PBEsol run on AlB2-type ThAl2, under uniaxial strain of -1.2% in the [0001] direction (remark: without LO-TO splitting) finished: top zone-centre optical mode = 391 cm⁻¹
PET-OMat-S (machine-learned potential) run on ordered Mg0.5Cd0.5Te (P-4m2), under uniaxial strain of -0.8% in the [001] direction (remark: without LO-TO splitting) finished: top zone-centre optical mode = 245 cm⁻¹
PET-OMat-S (machine-learned potential) run on CoSi (Pm-3m), cell parameters taken from RuSi (remark: without LO-TO splitting) finished: top zone-centre optical mode = 149 cm⁻¹ [experimental value: unstrained CoSi (B20 cubic, P213): highest zone-centre phonon = 423.4 cm⁻¹ (single crystal, 40 K, inelastic neutron scattering)]
PET-OMAD-S (machine-learned potential) run on La2Hg (P6_3/mmc) (remark: doubtful: it relaxed to a cell whose proportions differ from the given one's by over 8%; without LO-TO splitting) finished: top zone-centre optical mode = 97 cm⁻¹
PBEsol run on HgCl2, free-standing 2D crystal (remark: without LO-TO splitting) finished: top zone-centre optical mode = 221 cm⁻¹
rigid-ion Morse (force field) run on rutile SnO2 (P42/mnm), +2.4% biaxial strain in the (110) plane, other dimensions held (remark: without LO-TO splitting) finished: top zone-centre optical mode = 805 cm⁻¹ [experimental value: unstrained SnO2 (P42/mnm): highest zone-centre phonon = 781 cm⁻¹ (Raman)]
LDA run on IrNiSi4 (P4/mmm) (remark: without LO-TO splitting) finished: top zone-centre optical mode = 439 cm⁻¹
SevenNet-0 (machine-learned potential) run on YAlO3 (R-3) (remark: without LO-TO splitting) finished: top zone-centre optical mode = 655 cm⁻¹
Tersoff (force field) run on ordered Ge0.75Si0.25 (R3m), (11-20) plane strained biaxially by -2.4% (remark: without LO-TO splitting) finished: top zone-centre optical mode = 455 cm⁻¹
optB88-vdW run on Zn6SSe3Te2 (P3m1) (remark: without LO-TO splitting) finished: top zone-centre optical mode = 327 cm⁻¹
MACE-MPA-0+D3(BJ) (machine-learned potential) run on Ge2ZrSnO6 (R3m) (remark: without LO-TO splitting) finished: top zone-centre optical mode = 714 cm⁻¹
GFN1-xTB (tight binding) run on Al5GaP6 (P31m), (0001) plane strained biaxially by -0.8% (remark: without LO-TO splitting) finished: top zone-centre optical mode = 394 cm⁻¹
PBE+D3(BJ) run on zinc-blende ZnSe (F-43m) (remark: without LO-TO splitting) finished: top zone-centre optical mode = 209 cm⁻¹ [experimental value: highest zone-centre phonon = 205 cm⁻¹ (zinc blende, powder, 300 K, Raman scattering)]
LDA run on TiVSi2 (Pmm2) (remark: without LO-TO splitting) finished: top zone-centre optical mode = 454 cm⁻¹
optB86b-vdW run on ordered Si0.5Sn0.5 (Pmma) (remark: without LO-TO splitting) finished: top zone-centre optical mode = 392 cm⁻¹
PBE run on Tl2SnCl6 (Fm-3m) (remark: without LO-TO splitting) finished: top zone-centre optical mode = 289 cm⁻¹
r2SCAN run on SiGe (Pmma), +3% biaxial strain in the (010) plane (remark: without LO-TO splitting) finished: top zone-centre optical mode = 445 cm⁻¹ [experimental value: Si0.5Ge0.5 (diamond-type random alloy, Fd-3m): highest zone-centre phonon = 490 cm⁻¹ (film, 300 K, Raman scattering)]
PET-OMAD-S (machine-learned potential) run on La3Ta2N3O4 (I-4m2) (remark: without LO-TO splitting) finished: top zone-centre optical mode = 779 cm⁻¹
r2SCAN run on NbW (Pm-3m) (remark: without LO-TO splitting) finished: top zone-centre optical mode = 235 cm⁻¹
PET-OMat-S (machine-learned potential) run on GeSb2Se2Te2, free-standing 2D crystal (remark: without LO-TO splitting) finished: top zone-centre optical mode = 185 cm⁻¹
MACE-MPA-0 (machine-learned potential) run on CuPt-ordered GaAlAs2 (R3m) (remark: without LO-TO splitting) finished: top zone-centre optical mode = 330 cm⁻¹
PBE+D3(BJ) run on TaHfSe4 (P-6m2) (remark: without LO-TO splitting) finished: top zone-centre optical mode = 250 cm⁻¹
PET-MAD-S 1.6+D3(BJ) (machine-learned potential) run on Rb4TiPtCl12 (P-3m1) (remark: without LO-TO splitting) finished: top zone-centre optical mode = 360 cm⁻¹
MACE-MPA-0 (machine-learned potential) run on Sn2SiGeS8 (Imm2) (remark: without LO-TO splitting) finished: top zone-centre optical mode = 361 cm⁻¹
PET-MAD-S 1.6 (machine-learned potential) run on HfNbN2 (Cm) (remark: without LO-TO splitting) finished: top zone-centre optical mode = 558 cm⁻¹
PBE run on RbCuTe (P4/nmm), (001) plane strained biaxially by +0.5% (remark: without LO-TO splitting) finished: top zone-centre optical mode = 114 cm⁻¹
MACE-MPA-0 (machine-learned potential) run on MgCd2PbO4 (Amm2) (remark: without LO-TO splitting) finished: top zone-centre optical mode = 471 cm⁻¹
PBE run on HgZn3S4 (P3m1), -0.75% biaxial strain in the (0001) plane (remark: without LO-TO splitting) finished: top zone-centre optical mode = 324 cm⁻¹
MACE-MPA-0 (machine-learned potential) run on BaSnZr2O6 (P4/mmm) (remark: without LO-TO splitting) finished: top zone-centre optical mode = 729 cm⁻¹
PET-OMat-S (machine-learned potential) run on HfZr2TiO8 (C222), +1.6% uniaxial strain along [001] (remark: without LO-TO splitting) finished: top zone-centre optical mode = 784 cm⁻¹
r2SCAN run on ordered CdS0.75Te0.25 (P3m1) (remark: without LO-TO splitting) finished: top zone-centre optical mode = 290 cm⁻¹
PBE run on ω-Zr (P6/mmm) (remark: without LO-TO splitting) finished: top zone-centre optical mode = 145 cm⁻¹